Calculated properties

Crystal; Space group; System; Theory; Result; measured
beta-InSe; -; ε = +2% along [1-100], all other strain components zero; DD-r2SCANH; calculated smallest direct gap 1.460 eV; InSe (P63/mmc): band gap = 1.34 eV (as the energy of the lowest free exciton, at 17 K, by optical absorption, on a single crystal)
LuHCl; R-3m; -; HSE06+D3(BJ); density of states within about 0.2 eV of the Fermi level 0.108 states/eV per atom; -
wurtzite InAs; -; uniaxially strained by +1.6% along [0001]; LDA; lowest optical phonon at the zone centre (negative if imaginary) 41.09 cm⁻¹; -
Ga2BaSb; P4mm, #99; -; r2SCAN+D3(BJ); formation energy -0.51 eV/atom; -
SnNi6Ta; P4/mmm, #123; -; HISS; lowest optical phonon at the zone centre (negative if imaginary) 117.9 cm⁻¹; -
Al2InAs2P; P3m1, #156; -; PBEsol; volume 23.6 Å³/atom; -
Pt; I4/mmm; -; vdW-DF3-opt1; "density of states within about 0.2 eV of the Fermi level 1.125 states/eV per atom; mean Fermi velocity 6.557 10⁵ m/s; Drude plasma energy (mean over directions) 10.04 eV; Drude plasma energy (in the basal plane) 9.820 eV; Drude plasma energy (along c) 10.46 eV; resistivity times mean free path, ρλ (mean over directions) 3.825 10⁻¹⁶ Ω m²"; Pt (Fm-3m): plasma energy = 6.6 eV (300 K, infrared Drude fit), plasma energy = 5.15 eV (Drude fit by eye to infrared optical constants)
MgBi4O8; P-1; -2% biaxial strain in the (001) plane; HISS; volume 14.6 Å³/atom; -